DFT results

MoGaB (space group Cmcm) was studied in isotropic Eliashberg theory in PBEsol, where its isotropic Eliashberg T_c equals 0.0 K.

Within isotropic Eliashberg theory in PBEsol, CaCuH (space group Cmcm) is found to have an isotropic Eliashberg T_c of 0.1 K.

Hf₃Tc₃ZnGe₂ (space group P6̄2m) was studied in isotropic Eliashberg theory in r2SCAN, where its isotropic Eliashberg T_c equals 3.4 K.

Within isotropic Eliashberg theory in r2SCAN, Y₂H₃ (space group P4₂/mcm) is found to have an isotropic Eliashberg T_c of 0.4 K.

PdH (palladium monohydride) (space group R3m) was studied in isotropic Eliashberg theory in r2SCAN, where its isotropic Eliashberg T_c equals 30.3 K. Measurements on PdH (NaCl type, Fm-3m) find a superconducting temperature of 9 K.

Within isotropic Eliashberg theory in PBEsol, Ru₂AlSi (space group Fm3̄m) is found to have an isotropic Eliashberg T_c of 0.0 K.

MgCu2-type LuAl₂ was studied in isotropic Eliashberg theory in PBEsol, where its isotropic Eliashberg T_c equals 0.2 K. When it is measured, the superconducting temperature is 1.02 K (C15 (Cu2Mg type)).

Within isotropic Eliashberg theory in r2SCAN, CaSiH (space group R3̄m) is found to have an isotropic Eliashberg T_c of 0.0 K.

PaGe (space group Fm3̄m) was studied in isotropic Eliashberg theory in PBEsol, where its isotropic Eliashberg T_c equals 0.0 K.

Hg₆In₅ (space group P4/mmm) was studied in isotropic Eliashberg theory in PBEsol, where its isotropic Eliashberg T_c equals 4.9 K.

Within isotropic Eliashberg theory in PBEsol, BaSrGa₄ (space group P6/mmm) is found to have an isotropic Eliashberg T_c of 0.9 K.

Within isotropic Eliashberg theory in PBEsol, LiAuGe (space group F-43m) is found to have an isotropic Eliashberg T_c of 2.1 K.

Li₂PdAs₂ (space group I4₁/amd) was studied in isotropic Eliashberg theory in r2SCAN, where its isotropic Eliashberg T_c equals 2.1 K.

Within isotropic Eliashberg theory in PBEsol, CaIr₂SiP (space group I4mm) is found to have an isotropic Eliashberg T_c of 0.0 K.

AuPb2 (space group I4/mcm) was studied in isotropic Eliashberg theory in PBEsol, where its isotropic Eliashberg T_c equals 1.0 K. When it is measured, the superconducting temperature is 3.15 K.

Li₂MgPb₃ (space group P3̄m1) was studied in isotropic Eliashberg theory in r2SCAN, where its isotropic Eliashberg T_c equals 3.1 K.